formula, symmetry, system, theory, remark, result, experiment
InAlN2, P3m1, +1.6% biaxial strain in the (0001) plane, GW (G₀W₀@PBE), -, calculated band gap 1.8 eV, "Al0.5In0.5N (alloy, wurtzite, P63mc): optical gap = 2.56 eV (film, sputtered on sapphire, degenerate n-type 10^20-10^21 cm-3, Burstein-Moss shifted)"
Ga3AlO6, R-3, -, GGA-PBE, -, energy relative to the ordered R3 structure 2.676 meV per atom, -
molybdenum diselenide (MoSe2), -, 2D sheet, PET-OMat-S (machine-learned potential), -, lowest ω_opt(Γ) (< 0 if imaginary) 162.3 cm^-1, -
C2Sc3Tl2V3, "P-4m2, tetragonal", +1% biaxial strain in the (110) plane, r²SCAN, doubtful, strain energy per atom 2.378 meV per atom; mean in-plane stress σ∥ (positive = tensile) 2.450 GPa, -
BiCuP2Se6, "P-31c, trigonal", +1.5% uniaxial strain along [11-20], PBE+D3(BJ), -, calculated min. direct gap 0.519 eV, "unstrained BiCuP2Se6 (P-31c): band gap = 1.2 eV (powder, 295 K, diffuse reflectance)"
Sn2SiGeO8, Immm, +1% biaxial strain in the (001) plane, GGA-PBE, -, lowest ω_opt(Γ) (< 0 if imaginary) 103.2 cm^-1, -
InCu7O4, C2/m, -, r²SCAN, -, cell volume per atom 14 Å^3/atom, -
BaO8Sc2Si2, "P-3c1, trigonal", -, MACE-MPA-0 (machine-learned potential), -, formation enthalpy -3.3 eV/atom, -
As2GaIn, "R-3m, rhombohedral", on the lattice of InGaTe2, GGA-PBEsol, without LO-TO splitting, ω_max(Γ) 80 cm^-1, -
MoTe4W, "P-6m2, hexagonal", -, PBE+D3(BJ), -, incompressibility 48 GPa, -
platinum ditelluride (PtTe2), "P-3m1, trigonal", -, optB88-vdW, doubtful: it relaxed to a cell whose proportions differ from the given one's by over 8%; without LO-TO splitting, ω_max(Γ) 174 cm^-1, -
IrCu2Ni, P3m1, -, GGA-PBEsol, -, magnetic moment per atom 0.2 μB/atom, -
Mg4Ni6SbO12, P1, -, PBE+U, -, magnetic moment per atom 0.0 μB/atom, -
Mg2O6SiTi, "R3, rhombohedral", "-3% uniaxial strain along [1-100], other dimensions held", RPBE, -, harmonic mean of the directional hole effective masses 1.624 m_e; strain energy per atom 9.894 meV per atom; tension-positive uniaxial stress -10.75 GPa, -
alpha-cristobalite silica, -, +2.4% uniaxial strain along [100], PET-MAD-S 1.6+D3(BJ) (machine-learned potential), -, cell volume per atom 14 Å^3/atom, unstrained SiO2 (P41212): volume = 14.35 Å³/atom (diffraction)
Nb2TiVO8, Cm, -, r²SCAN, -, electronic density of states near the Fermi level (within about 0.4 eV) 0.219 states/eV per atom; electron spin polarization in an energy window around EF 46.93 %; maximum atom-resolved spin moment 1.494 μB, -